{"compound": "PbSb2O6-type strontium metaantimonate", "space_group": "P-31m", "method": "RPBE", "computed lowest direct bandgap [eV]": 2.594}
{"compound": "tetragonal zirconium oxide", "method": "DFT-PBE", "cell length a [angstrom]": 3.611, "lattice constant c [angstrom]": 5.266, "density ρ [g/cm^3]": 5.960, "mean nearest-neighbour distance [angstrom]": 2.072, "shortest Zr–neighbor distance in the first coordination shell [angstrom]": 2.072, "maximum first-shell Zr–neighbour separation r_max [angstrom]": 2.072, "experiment": "a = 3.599, c = 5.159 Å (powder X-ray diffraction), density 6.1 g/cm³ (tetragonal, high-temperature form)"}
{"compound": "PtBi", "space_group": "Pm-3m", "method": "DFT (LDA)", "remark": "doubtful: it includes the strain energy of another functional's geometry", "ΔE relative to P63/mmc [meV atom⁻¹]": 251.7}
{"compound": "Ge8Si7C", "space_group": "Cm", "system": "at 2 GPa", "method": "DFT-PBEsol", "computed energy gap [eV]": 0.00}
{"compound": "Pb2ZrTiO6", "space_group": "R3m", "method": "DFT-PBEsol", "density ρ [g/cm^3]": 8.097, "mean nearest-neighbour distance [angstrom]": 2.057, "cell length a [angstrom]": 5.707, "lattice constant c [angstrom]": 14.17, "shortest interatomic distance involving Pb [angstrom]": 2.460}
{"compound": "NbLaBa2O6", "space_group": "C2/m", "method": "DFT (LDA)", "harmonic average of the effective mass of holes over crystal directions [m_e]": 1.509}
{"compound": "Sn4AuCo", "space_group": "C2/m", "method": "rev-vdW-DF2", "atomic volume [Å^3/atom]": 22.2}
{"compound": "Nb3TaCP3", "space_group": "R3m", "method": "DFT-PBEsol", "average DOS within approximately ±0.2 eV of the Fermi level [states/eV per atom]": 0.543}